CdGaBiTe (R3m) by PET-OMAD-S (machine-learned potential) -> average volume per atom 33 Å³ per atom
Ca₄Ir₂RhPtN₄ (Fmmm) by PET-OMat-S (machine-learned potential) -> average volume per atom 17 Å³ per atom
Nb₄Mo₂Si₃Ge (Imma) by PET-OMat-S (machine-learned potential) -> average volume per atom 16 Å³ per atom
delafossite ScCuO2 (R-3m), +4.5% biaxial strain in the (0001) plane by rigid-ion Morse (force field) -> average volume per atom 14 Å³ per atom [lab value: unstrained ScCuO2 (R-3m): volume = 12.75 Å³/atom (diffraction)]
Ge3AsO4F3 (R3), at 8 GPa by DFT-PBEsol -> average volume per atom 13 Å³ per atom
NaSn2Te3 (Immm) by DFT-r2SCAN -> average volume per atom 31 Å³ per atom
Ba₂AuCuAs₂ (P6̄m2), at 4 GPa by PET-OMat-S (machine-learned potential) -> average volume per atom 25 Å³ per atom
Hf₄Rh₄Sb₃As (P4̄3m) by LAK -> average volume per atom 21 Å³ per atom
C₅H₁₁NO₂ (P2₁/c) by rVV10 -> average volume per atom 8 Å³ per atom [lab value: volume = 8.79 Å³/atom (100 K, diffraction)]
CsGdO2 (P63/mmc), +1.5% biaxial strain in the (0001) plane by DFT-PBEsol -> average volume per atom 19 Å³ per atom
CrFeNi6 (P4/mmm) by MEAM (force field) -> average volume per atom 11 Å³ per atom
SnTeSe₄ (C2/m) by DFT (LDA) (remark: doubtful: it relaxed to a cell whose proportions differ from the given one's by over 8%) -> average volume per atom 25 Å³ per atom
Ga₂Al₂B₃As₇ (R3m) by DFT-PBEsol -> average volume per atom 19 Å³ per atom
ordered Sc₀.₇₅Al₀.₂₅N (P2₁/m) by PET-OMAD-S (machine-learned potential) -> average volume per atom 10 Å³ per atom
Ni₂Pd₄Cu₃Sn₃ (P3m1) by DFT-PBEsol -> average volume per atom 14 Å³ per atom
chalcopyrite CdSnP₂ (I4̄2d) by DFT-PBEsol (remark: doubtful: it relaxed to a cell whose proportions differ from the given one's by over 8%) -> average volume per atom 25 Å³ per atom
Cd₃CaO₄ (Cmmm), +1% biaxial strain in the (001) plane by DFT-HSE06 -> average volume per atom 13 Å³ per atom
MoSnS₂Se₂ (R3m), at 3 GPa by r²SCAN+D3(BJ) -> average volume per atom 20 Å³ per atom
CoTl₂ (Fddd) by MACE-MPA-0 (machine-learned potential) -> average volume per atom 21 Å³ per atom
BeSe2 (Pnnm), at 2 GPa by DFT-r2SCAN -> average volume per atom 17 Å³ per atom
HfNi₂Al₅ (I4/mmm), -1.5% biaxial strain in the (001) plane by vdW-DF3-opt1 -> average volume per atom 14 Å³ per atom
CAsF₅N₂OSe₂ (P2₁/c) by SevenNet-0+D3(BJ) (machine-learned potential) -> average volume per atom 15 Å³ per atom
La₁₂Zn₃Al (P4/mmm) by HSE12+SOC -> average volume per atom 31 Å³ per atom
ZrNi₂Si₃ (I4/mmm) by DFT-r2SCAN -> average volume per atom 14 Å³ per atom
Sc3GaN4 (P-6m2) by DFT-r2SCAN -> average volume per atom 13 Å³ per atom
NpBr₃ (P6₃/m) by DFT-r2SCAN -> average volume per atom 30 Å³ per atom [lab value: volume = 29.73 Å³/atom (diffraction)]
ScAgIn₂ (P4/mmm), P4/mmm order with 67% unlike pairs by DFT-r2SCAN -> average volume per atom 21 Å³ per atom
TaTe₂ (Pa3̄) by r²SCAN+D3(BJ) -> average volume per atom 26 Å³ per atom [lab value: TaTe2 (C2/m): volume = 26.32 Å³/atom (diffraction)]
Ag₈Li (P3̄m1) by SG4 -> average volume per atom 16 Å³ per atom
Fe₅GaAl₂ (P4₂/mmc) by PET-OMat-S (machine-learned potential) -> average volume per atom 12 Å³ per atom
In₅GaAs₃Sb₃ (Pmm2) by DFT-r2SCAN -> average volume per atom 31 Å³ per atom
Pt₄Fe₄Ga (I4/mmm) by DFT-r2SCAN -> average volume per atom 14 Å³ per atom